First-principles data

Within r2SCAN, CaRhF6 (R-3) is found to have a maximum spin magnetic moment on a single atom of 0.743 Bohr magnetons. Mn3Co2Ni7 (#47) (-1.5% uniaxial strain along [100]) was studied in PBEsol, where its longest Co bond length in the first coordination shell equals 2.494 Å and its ⟨ε_⊥⟩ equals 0.565 %. Au3TeO3F3 (#146) was studied in r2SCAN, where its volume per atom equals 16.3 A^3/atom. Within optB88-vdW+SOC, MnCo2Al (Fm-3m) (+1.6% biaxial strain in the (110) plane) is found to have a calculated band gap of 0.00 eV. Within r2SCAN+rVV10, GeBiS (#12) (on the lattice of GeSbS) is found to have a density of states within about 0.2 eV of the Fermi energy of 0.143 states/eV per atom. Co3PdNi2 (P3m1) was studied in WC, where its calculated band gap equals 0.00 eV. Within PBEsol, RbZnCoH6 (#149) is found to have a wavenumber of the lowest-lying optical phonon at the Brillouin zone centre (negative if imaginary) of 60.75 1/cm, a mean electronic dielectric constant ε_∞ of 4.362 and a polarization-averaged long-wavelength refractive index of 2.089. Mg2Zn3S2Te3 (R3m) (-3% uniaxial strain along [1-100], other dimensions held) was studied in HSE06, where its calculated direct band gap equals 1.550 eV, its strain-induced change in total energy equals 6.776 meV/atom and its uniaxial stress σ (positive in tension) equals -2.624 GPa. K4PdP2 (#166) was studied in r2SCAN, where its density equals 2.275 g/cm3, its mean nearest-neighbor separation equals 2.883 Å, its unit-cell edge length a equals 5.536 Å, its lattice constant c equals 26.79 Å and its average nearest-neighbor distance at the 2-coordinate Pd site equals 2.247 Å. LaLuAl2O6 (#164) (at 20 GPa) was studied in r2SCAN, where its volume per atom equals 11.3 A^3/atom. TiS2Br2 (#12) was studied in HSE06+D3, where its density equals 3.671 g/cm3, its mean nearest-neighbor separation equals 2.319 Å, its unit-cell edge length a equals 6.560 Å, its length of lattice vector b equals 11.45 Å, its lattice constant c equals 7.056 Å and its lattice angle β of the conventional cell equals 111.9 deg. Within PBEsol, FeBi2PbO6 (#146) (R3 order with 42% unlike pairs) (remark: doubtful: the cells may be in different spin or electronic states, so their differences needn't come from the stated change) is found to have a total energy with respect to the R3 configuration with 100% unlike-atom pairs of -47.02 meV/atom. Ni2CuAl (#123) was studied in mBEEF, where its volume per atom equals 11.1 A^3/atom. Within HSE06, Sn3Pb2Si (P3m1) (on the lattice of Sn3Ge2Si) is found to have a density of states within about 0.4 eV of the Fermi energy of 0.098 states/eV per atom. Within PBEsol, kotulskite (PdTe) (#194) (+2.25% shear strain between [1-100] and [0001]) is found to have a calculated band gap of 0.00 eV. Measurements on unstrained PdTe (NiAs type, P63/mmc) find a band gap of 0 eV (a metal, no gap). Within rev-vdW-DF2, h-BN (-4.5% biaxial strain in the (0001) plane, other dimensions held) (remark: doubtful) is found to have a hole effective mass m_h* harmonically averaged over directions of 0.948 m0. CaBr2 (#62) was studied in HSE06, where its volume per atom equals 35.1 A^3/atom. As measured, CaBr2 (Pnnm) has a volume of 32.74 Å³/atom (diffraction). Within WC, V2MoGe6 (#21) (remark: doubtful: it includes the strain energy of another functional's geometry) is found to have an E_f of -0.24 eV per atom. Nb7Ti (#139) was studied in PET-OMat-S (machine-learned potential), where its C11 equals 172.6 GPa, its C12 equals 167.7 GPa, its C13 equals 134.9 GPa, its C33 equals 205.3 GPa and its C44 equals -3.08 GPa. Within GFN1-xTB (tight binding), Al2GaPAs2 (#44) (remark: without LO-TO splitting) is found to have a highest optical phonon frequency at Γ of 399 1/cm. NaBaTiBiO6 (#216) (+1% biaxial strain in the (001) plane) was studied in GW (G₀W₀@PBE), where its calculated band gap equals 2.28 eV. Within PBEsol, Ni2CuIn2 (#164) (+1.5% biaxial strain in the (0001) plane) is found to have a calculated band gap of 0.00 eV. Ga5AlN3P3 (Cm) was studied in PET-MAD-S 1.6 (machine-learned potential), where its wavenumber of the lowest-lying optical phonon at the Brillouin zone centre (negative if imaginary) equals 86.75 1/cm. Within rev-vdW-DF2, W2SnS6 (P3m1) (-3% biaxial strain in the (0001) plane) is found to have a volume per atom of 18.7 A^3/atom.